Calculated properties

With r2SCAN, we obtain for Zr4Ga2S (space group Pbam) a formation energy of -0.75 eV per atom.

Calculations on BaIrIn4 (space group Pmma) with r2SCAN yield a volume of 25.6 Å³ per atom. Measurements on it find a volume of 25.03 Å³/atom (273 K, diffraction).

Calculations on Y2Rh3In (space group R-3m) with r2SCAN yield a bulk modulus of 132 GPa.

With HSE06, we obtain for AlAsO3 (space group R-3) a calculated least direct gap of 5.70 eV.

Calculations on anhydrite III (CaSO4) (space group P6_222) with r2SCAN+rVV10 yield a magnetic moment of 0.00 μB per atom.

Calculations on C15 TaV2 (space group Fd-3m) with r2SCAN+rVV10 yield a volume of 14.8 Å³ per atom. As measured, it has a volume of 15.29 Å³/atom (diffraction).

Calculations on MnVO4 (space group Cmcm) (temperature: 300) with Boltzmann equation in the hybrid HSE06 (remark: without scattering by spins) yield a mean lattice thermal conductivity in HSE06 at 300 K of 8.99 W/(m K), a lattice thermal conductivity in its worst direction at 300 K by the Boltzmann equation in HSE06 of 6.39 W/(m K) and a ratio of the best direction's lattice thermal conductivity to the worst's at 300 K by the Boltzmann equation in HSE06 of 1.66.

Calculations on Ga4SnSb2Te (space group I-4) with HSEsol yield a calculated least direct gap of 0.71 eV, a calculated band gap with spin-orbit coupling of 0.42 eV, a density of 5.59 g/cm³ and an energy above competing phases of 24 meV/atom.